Cs2NaLiGe2F12 in C2 was studied in rSCAN (remark: doubtful: it includes the strain energy of another functional's geometry), where its energy of formation equals -2.95 eV/atom.
Within MS-B86bl, the (101) face of tetragonal U3Si (4.8 Å slab) (remark: doubtful: it includes the strain energy of another functional's geometry) is found to have a surface energy of 1.76 J/m2.
Within r2SCAN+rVV10, Se substituting for S (site 1 of 2) in AsS in P212121 (1 in 16) (remark: doubtful: it includes the strain energy of another functional's geometry) is found to have a substitution energy of 0.20 eV.
Within TASK, a substitutional As impurity at the Se site (site 6 of 6) in trigonal TiSnTaSe6 in P3m1, no. 156 (on 1 of 24 sublattice sites) is found to have a density of states within about 0.4 eV of the Fermi level of 0.281 states/eV per atom.
The (110) face of tetragonal Sc2Ag3 in I4/mmm, no. 139 (9.8 Å slab) was studied in LDA, where its density of states within about 0.2 eV of the Fermi level equals 0.876 states/eV per atom.
Within PBEsol, orthorhombic YNiGa in Pnma, no. 62 is found to have a calculated band gap of 0.00 eV.
Within SCAN+rVV10, Au3O4 in P21/c is found to have a density of states within about 0.4 eV of the Fermi level of 0.359 states/eV per atom.
Within HSE06, Pb substituting for Bi in Zr2BiAs in P63/mmc (1 in 8) is found to have a density of states within about 0.4 eV of the Fermi level of 0.330 states/eV per atom.
Within r2SCAN, Ag substituting for Rh in HfZrMoRh in F-43m (1 in 8) is found to have a substitution energy of 1.73 eV.
Within r2SCAN, monoclinic SbNO in Cc, no. 9 is found to have a hole mass (harmonic mean over directions) of 2.620 m_e, a shear modulus (Hill average) of 10.77 GPa, a Young's modulus (Hill average) of 27.93 GPa, a Poisson's ratio (Hill average) of 0.296, a longitudinal speed of sound in a polycrystal of 2.985 km/s and a transverse speed of sound in a polycrystal of 1.606 km/s.
A substitutional Zn impurity at the Co site (site 9 of 11) in trigonal Co11Pd3 in P3m1, no. 156 (3.03% Zn doping) was studied in PBEsol, where its lattice constant a equals 2.555 Å, its lattice constant c equals 28.50 Å, its mean distance from the doped site to its 12 nearest neighbours equals 2.559 Å and its change in volume per atom equals 0.531 %.
Within HSE06, the (010) face of orthorhombic Sc3Ga2N5 in Immm, no. 71 (8.9 Å slab) is found to have a calculated smallest direct gap of 2.008 eV.
Within HSE06, the (110) face of cubic Ba2ZnIn in Fm-3m, no. 225 (5.8 Å slab) (remark: doubtful: it includes the strain energy of another functional's geometry) is found to have a surface energy of 0.44 J/m2.
Within r2SCAN, a (10-10)-oriented film of TiCoGe (about 10 Å thick, orientation given in the ordered crystal's axes, with nickel in place of the outermost cobalt) is found to have a work function of 4.95 eV.
Within PBEsol, a neutral Sc vacancy (next to 12 Cu, 1 Pd and 3 Sc) in Sc3PdCu8 in P3m1 (36-atom cell, from the pure elements) is found to have a defect formation energy of 2.57 eV.
Within HSE06, the (100) face of tetragonal BaMnCoP2 in I-4m2, no. 119 (3.8 Å slab) is found to have a calculated band gap of 0.00 eV.
The (100) face of orthorhombic Sr2HfS4 in Pbam, no. 55 (14.6 Å slab) was studied in HSE06, where its surface energy equals 0.83 J/m2.
The (010) face of orthorhombic In2Al in Fddd, no. 70 (4.8 Å slab) was studied in PBEsol, where its surface energy equals 0.64 J/m2.
SrAg2GeSi in I4mm was studied in PET-OMat-S (machine-learned potential), where its shear modulus (Hill average) equals 35.10 GPa, its Young's modulus (Hill average) equals 88.78 GPa, its elastic constant C11 equals 110.2 GPa, its elastic constant C12 equals 25.80 GPa, its elastic constant C13 equals 47.17 GPa and its elastic constant C33 equals 107.1 GPa.
tetragonal V2Al3 in P4/m, no. 83 was studied in r2SCAN, where its density of states within about 0.2 eV of the Fermi level equals 0.632 states/eV per atom.
A substitutional Br impurity at the Cl site in trigonal Y2H2ClI3 in P3m1, no. 156 (on 1 of 4 sublattice sites) was studied in PET-OMat-S+D3(BJ) (machine-learned potential), where its substitution energy equals 0.46 eV.
Within PET-OMat-S (machine-learned potential), roquesite (CuInS2) is found to have a volume of 21.7 Å³/atom. In the lab, it shows a volume of 21.04 Å³/atom (diffraction).
Sb substituting for Mg (site 1 of 2) in Mg2PbMnO6 in R3 (1 in 8) was studied in MS-PBEl (remark: doubtful: the moment doesn't fit the electron count, so bands are partly filled on this k-mesh), where its calculated widest gap near the Fermi level equals 0.405 eV and its calculated gap between filled and empty levels equals 0.000 eV.
Within PBEsol+U, a substitutional O impurity at the N site in rhombohedral MnCN2 in R-3m, no. 166 (on 1 of 16 sublattice sites) (remark: doubtful) is found to have a net spin moment of the cell of 0.091 μB and a largest spin moment on one atom of 4.572 μB.
Within HSE06, a neutral La vacancy (next to 8 La and 4 Mg) in tetragonal MgLa2Y in P4mm, no. 99 (supercell of 32 atoms) is found to have a density of states within about 0.4 eV of the Fermi level of 1.002 states/eV per atom.
A substitutional Cu impurity at the Co site in cubic CoHfF6 in Fm-3m, no. 225 (on 1 of 4 sublattice sites) was studied in r2SCAN (remark: doubtful: the run may have ended in a false, metastable or unconverged electronic or spin state), where its density of states within about 0.4 eV of the Fermi level equals 0.361 states/eV per atom and its spin polarisation near the Fermi level equals -100 %.
A neutral Cu vacancy in orthorhombic CuSbSe in Pnma, no. 62 (24-atom cell, chemical potentials of the pure elements) was studied in mBEEF (remark: doubtful: it includes the strain energy of another functional's geometry), where its defect formation energy equals 0.18 eV.
Within PBEsol, a (100)-oriented film of LaZnGa3 (thickness ≈ 9 Å, In substituted for the outermost Ga) is found to have a mean distance to the nearest neighbour of 2.697 Å, a height between the outermost atoms of 7.478 Å and a distance from a replaced site to the nearest atom of the rest of the film of 2.653 Å.
Within HSE06, tetragonal Al2PSb in I-42d, no. 122 is found to have a calculated widest gap near the Fermi level of 1.808 eV and a calculated gap between filled and empty levels of 1.808 eV.
The (110) face of cubic ZrAg2In in Fm-3m, no. 225 (9.5 Å slab) was studied in BEEF-vdW, where its work function equals 4.60 eV.
Within PET-MAD-S 1.6 (machine-learned potential), trigonal LiRhSe2 in P-3m1, no. 164 is found to have an energy of formation of -0.87 eV/atom.
Within HSE06, a neutral P-on-V antisite (14-fold site) in V5B2P in I4/mcm (32-atom cell) is found to have a density of states within about 0.4 eV of the Fermi level of 0.312 states/eV per atom.